crystal; symmetry; system; theory; cell volume per atom [Å3/atom]; expt.
NiPt7; P2/m; (001)-plane biaxial strain: +1%; MEAM (force field); 15; -
Hf3NbO8; Pm-3m; -; PBE+U; 11; -
Ge3Sn; R3m; (11-20)-plane biaxial strain: +1%; PET-MAD-S 1.6 (machine-learned potential); 26; -
O2Ti; P3_221; -; PET-OMAD-S (machine-learned potential); 20; O2Ti (P42/mnm): volume = 10.39 Å³/atom (300 K, diffraction)
Ge3O8Zr; C222; -; PBE; 12; -
In3Ru; P4_2/mnm; (001)-plane biaxial strain: +3.6%; r2SCAN; 23; -
P2PbSi; P3m1; (0001)-plane biaxial strain: -0.5%; PBE+D3(BJ); 25; -
InO7Si2Y; C2; -; PBE; 13; -
Cu3Ti-type Cu3Sn; -; (001)-plane biaxial strain: -1.5%; PET-OMAD-S (machine-learned potential); 14; unstrained Cu3Sn (Pmmn): volume = 14.05 Å³/atom (diffraction)
double perovskite MgO6Sr2W; I4/m; under uniaxial strain of +0.5% in the [001] direction; SevenNet-l3i5 (machine-learned potential); 13; -
wurtzite FLi; -; -; PET-MAD-S 1.6 (machine-learned potential); 10; FLi (Fm-3m): volume = 8.17 Å³/atom (diffraction)
O2TeW; P4/mmm; -; PET-OMat-S (machine-learned potential); 21; -
AlAsInSb; R3m; -; revPBE+D3(BJ); 22; -
SC16 AsGa; -; -; PET-OMAD-S (machine-learned potential); 21; AsGa (F-43m): volume = 22.59 Å³/atom (diffraction)
Ba2InSe5Y; Cmc2_1; -; PET-MAD-S 1.6 (machine-learned potential); 30; volume = 29.37 Å³/atom (153 K, diffraction)
Co2Cu3; R-3m; (0001)-plane biaxial strain: +0.5%; PBE; 12; -